DFT results

Calculations on monoclinic Si2STeSe2 in Cm with HSE06+D3 yield an atomic volume of 31.6 Å³ per atom. Calculations on AuAlSe2 in I-42d with r2SCAN+D3(BJ)-ATM (remark: doubtful) yield an average high-frequency dielectric constant of 8.350 and a long-wavelength refractive index n_∞ averaged over polarisation directions of 2.890. Calculations on Ba2Co3IrCu2 in Pm with SevenNet-l3i5 (machine-learned potential) yield a transverse acoustic velocity v_T in polycrystalline form of 1.765 km s⁻¹ and an elastic Debye temperature θ_D of 215.8 K. As measured, CdCN2 (R-3m) has a = 3.532, c = 14.555 Å (diffraction). Calculations on rhombohedral cadmium carbodiimide in R-3m with DFT-r2SCAN yield a cell length a of 3.547 Å, a c-axis length of 14.55 Å, a ρ_calc of 4.790 g/cm^3, an average distance from each atom to its closest neighbor of 1.514 Å, a minimum first-shell coordination distance d_min of C of 1.228 Å and a largest C–ligand distance in the first coordination shell of 1.228 Å. Calculations on InAu2Sb in R-3m (+2.4% uniaxial strain along [1-100], other dimensions held) with mBEEF yield a D(E) averaged from about 0.2 eV below to about 0.2 eV above E_F of 0.435 states/eV per atom, an average Fermi velocity of 11.08 10⁵ m/s, a strain energy of 4.343 meV/atom and a uniaxial stress σ (positive in tension) of 2.706 GPa. With DFT-r2SCAN, we obtain for orthorhombic Hg2TiSe2S2 in Fmm2 a calculated minimum direct band gap of 1.262 eV. With DFT-r2SCAN, we obtain for rhombohedral MgHg2Zn2S5 in R3m a calculated minimum direct band gap of 1.100 eV. Calculations on cubic MnFeNiGa in F-43m (at 10 GPa) with DFT-PBEsol yield a D(E) averaged from about 0.2 eV below to about 0.2 eV above E_F of 0.615 states/eV per atom, an average Fermi velocity of 1.609 10⁵ m/s, a degree of spin polarisation around E_F of 79.41 % and a highest spin moment of any atom of 2.641 μ_B. Calculations on rhombohedral LaAlPAs in R3m with r2SCAN+D3(BJ)-ATM yield an atomic volume of 28.7 Å³ per atom. With DFT-PBEsol, we obtain for InSnI2Br in Cm a transverse acoustic velocity v_T in polycrystalline form of 1.102 km s⁻¹ and an elastic Debye temperature θ_D of 108.8 K. Calculations on tetragonal ordered Ga0.5Al0.5P in P-4m2 (-2.4% biaxial strain in the (110) plane) with DFT-r2SCAN yield an out-of-plane strain normal to (110) of 2.167 %. With DFT-r2SCAN, we obtain for trigonal PdAuIn2 in P-3m1 (+3% biaxial strain in the (0001) plane, other dimensions held) (remark: without LO-TO splitting) a highest optical phonon frequency at Γ of 180 cm^-1.